Task: estimate the r2SCAN meta-GGA result for In3Cu2Y3 in P31m.
Answer: average DOS within approximately ±0.4 eV of the Fermi level 0.596 states/eV per atom

Task: estimate the r2SCAN meta-GGA result for a (10-11)-oriented Mo2W2Nb3 surface in R-3m (7.7 Å film).
Answer: mean NN distance 2.601 angstrom, geometric slab thickness excluding atomic radii 6.481 angstrom and separation of the closest pair of atoms 2.470 angstrom

Q: What does HSE06 hybrid DFT give for a (11-20)-oriented AuLaSi surface in P-6m2 (10.8 Å film)?
A: The computed bandgap is 0.00 eV.

Q: What does EAM (force field) give for Cu3Fe2Ni3 in Cmmm?
A: The mean atomic volume is 11.5 Å³ per atom.

Task: estimate the DFT (PBEsol) result for a neutral zirconium vacancy in Ti2ZrN3 in P-3m1 (48-atom cell, from the pure elements).
Answer: defect formation energy 3.17 eV

Task: estimate the r2SCAN meta-GGA result for Ni substituting for Cu (12-fold site) in Hf3Cu4Si2 in P-62m (1 in 12).
Answer: lattice parameter a 6.271 angstrom, unit cell dimension c 3.939 angstrom, ⟨d_NN⟩ (dopant site, 12-fold coordination) 2.735 angstrom and ΔV/V (per-atom volumes) -0.369 %

Q: What does DFT (PBEsol) give for a (110)-oriented AlTi4Sb surface in C2/m (13.6 Å film)?
A: The average DOS within approximately ±0.2 eV of the Fermi level is 1.182 states/eV per atom.

Q: What does vdW-DF3-opt2 give for a neutral Ag-on-Pd antisite in Ca2Pd3Ag in R-3m (24-atom cell, from the pure elements) (remark: doubtful: it includes the strain energy of another functional's geometry)?
A: The defect formation energy is 0.53 eV.

Task: estimate the DFT (PBEsol) result for a (110)-oriented CoRh surface in I41/amd (5.1 Å film).
Answer: average DOS within approximately ±0.2 eV of the Fermi level 1.653 states/eV per atom and max. atomic spin moment m_s 2.013 μ_B

Task: estimate the r2SCAN meta-GGA result for sulfur-site arsenic (site 1 of 2) in CdCu2GeS3Te in Cm (1 in 12).
Answer: computed largest gap near E_F 0.295 eV and computed highest occupied to lowest unoccupied eigenvalue gap 0.000 eV

Task: estimate the r2SCAN meta-GGA result for PtTi2SiGe in Pmc21.
Answer: density 8.550 g cm⁻³, mean NN distance 2.470 angstrom, lattice parameter a 3.829 angstrom, lattice parameter b 6.308 angstrom, unit cell dimension c 6.297 angstrom and average bond length from Si to its 9 closest atoms 2.572 angstrom

Task: estimate the r2SCAN meta-GGA result for Nb2Pt2Ag3Pd5 in Cm.
Answer: average bond length from Pd to its 12 closest atoms 2.827 angstrom and average bond length from Ag to its 12 closest atoms 2.835 angstrom

Q: What does PET-MAD-S 1.6 (machine-learned potential) give for Mg6Sb2N in Fm-3m?
A: The Hill-averaged Poisson ratio is 0.327, the polycrystalline longitudinal elastic wave velocity v_l is 4.710 km/s, the polycrystalline transverse sound velocity is 2.389 km/s and the θ_D from elastic constants is 296.8 K.

Q: What does DFT (PBEsol) give for a neutral indium vacancy (site 5 of 5) in In5P4Sb in Cm (30-atom cell, from the pure elements)?
A: The defect formation energy is 3.83 eV.

Task: estimate the rSCAN result for a neutral tungsten vacancy in Cr4WHf in F-43m (24-atom cell, from the pure elements) (remark: doubtful: it includes the strain energy of another functional's geometry).
Answer: defect formation energy 4.45 eV

Task: estimate the GAM result for a neutral gold vacancy (next to 3 Ag and 9 Au) in Ag2Au5 in P-1 (28-atom cell, Ag-rich) (remark: doubtful: it includes the strain energy of another functional's geometry).
Answer: defect formation energy 0.42 eV

Q: What does HSE06+D3(BJ) give for arsenic-site sulfur (next to 3 Sb) in BiSbAs2 in R3m (1 in 14)?
A: The average DOS within approximately ±0.4 eV of the Fermi level is 0.237 states/eV per atom.

Q: What does PET-OMat-S+D3(BJ) (machine-learned potential) give for a neutral Sn vacancy (site 2 of 2) in Zn3Al2Sn3N8 in P-4 (32-atom cell, from the pure elements)?
A: The defect formation energy is 6.76 eV.

Task: estimate the DFT (PBEsol) result for calcium difluoride in Pnma.
Answer: lattice parameter a 5.904 angstrom, lattice parameter b 3.564 angstrom and unit cell dimension c 6.952 angstrom
In experiments on it, a = 6.018, b = 3.614, c = 7.023 Å (single crystal, single-crystal X-ray diffraction, on the paper's own axes).

Q: What does MS0 give for copper-site antimony in ilmenite-type VCuO3 in R-3 (1 in 8)?
A: The computed highest occupied to lowest unoccupied eigenvalue gap is 0.000 eV.

Task: estimate the MS-B86bl result for substitutional iridium in BC8 elemental silicon (1 in 64) (remark: doubtful: it includes the strain energy of another functional's geometry).
Answer: substitution energy E_sub 0.13 eV

Q: What does DFT (PBEsol) give for the (110) surface of ScPd2Ga in Fm-3m (6.7 Å film)?
A: The workfunction is 4.16 eV.

Q: What does r2SCAN+D3(BJ) give for a 2D sheet of Te2Se in R3m (2 layers)?
A: The hole effective mass (harmonic mean over directions) is 0.736 m_0.

Q: What does AM05 give for RuZr6TeSe in P-6?
A: The average DOS within approximately ±0.4 eV of the Fermi level is 0.799 states/eV per atom and the mixing energy relative to Zr6RuTe2 and Zr6RuSe2 in the P-62m structure is -0.639 meV/atom.